NbCuK₂S₄ in Fddd was studied in optB86b-vdW, where its formation enthalpy equals -1.12 eV per atom.
scheelite-type WPbO₄ (on the r2SCAN structure) was studied in HSE06 with spin-orbit coupling, where its calculated band gap equals 4.17 eV. Measurements on it find a band gap of 3.9 eV (scheelite).
Ruddlesden-Popper ZrBa₂S₄ was studied in vdW-DF2, where its mean atomic volume equals 29.8 A^3/atom.
Within PBE0, cubic perovskite MnRbF₃ is found to have a calculated band gap of 6.24 eV.
DyNiSb in F-43m was studied in PBE0, where its a-axis length equals 6.303 Å. Experiment gives it a = 6.308 Å (diffraction).
Within r²SCAN+rVV10, diopside (MgCaSi₂O₆) is found to have a formation enthalpy of -3.25 eV per atom. When it is measured, the formation enthalpy is -3201.5 kJ/mol (diopside, 298.15 K).
X2 phase Y₂SiO₅ (on the r2SCAN structure) was studied in r²SCAN with independent particles and G0W0's gap, at 589 nm, where its RI equals 1.75 and its n_max − n_min equals 0.0226. In the lab, Y2SiO5 (C2/c) shows a refractive index of 1.8 (monoclinic C, single crystal).
SnTiNi₂ in Fm3̄m was studied in HSEsol, where its formation enthalpy equals -0.56 eV per atom. Measurements on it find a formation enthalpy of -187 kJ/mol, or -0.485 eV/atom (298 K, direct reaction calorimetry).